First-principles data

AcAg2HgF8 (P-1); r2SCAN meta-GGA; volume 15.6 Å³ per atom
Y3Te2S (P-3m1); r2SCAN+rVV10; volume 26.1 Å³ per atom
Li2UPuF8 (I-4, no. 82); r2SCAN+U; volume 13.4 Å³ per atom
La4Ag2AuGa (R-3m, no. 166); r2SCAN meta-GGA; volume 27.3 Å³ per atom
BaAuSb (P-6m2); r2SCAN+rVV10; volume 30.8 Å³ per atom; vs expt.: BaAuSb (P63/mmc): volume 30.23 Å³/atom (diffraction)
La3AgIn3Ge2 (P-62m, no. 189); r2SCAN meta-GGA; volume 25.6 Å³ per atom
Ba2CuSi3 (Fmmm, no. 69); r2SCAN meta-GGA; volume 25.3 Å³ per atom
La4GeSb2Se (P2/m); r2SCAN+rVV10; volume 32.1 Å³ per atom
Li2ZnGeSe4 (Pc); r2SCAN meta-GGA; volume 23.4 Å³ per atom; vs expt.: volume 23.15 Å³/atom (296 K, diffraction)
Ti2CrNi (P4/mmm); r2SCAN meta-GGA; volume 13.7 Å³ per atom
Y2MgCu2 (Cmmm); r2SCAN meta-GGA; volume 21.9 Å³ per atom; vs expt.: Y2MgCu2 (P4/mbm): volume 21.76 Å³/atom (diffraction)
Cd(NH3)2B6O10N2H6 (Fdd2); r2SCAN+rVV10; volume 7.5 Å³ per atom
V12Zn3Si (Pmmm, no. 47); r2SCAN meta-GGA; volume 13.4 Å³ per atom
Ba2In7Al (P-4m2, no. 115); r2SCAN meta-GGA; volume 29.4 Å³ per atom
CaScMg2 (P4/mmm); r2SCAN meta-GGA; volume 27.0 Å³ per atom
Y4ZnGe3 (Pmm2); r2SCAN meta-GGA; volume 23.1 Å³ per atom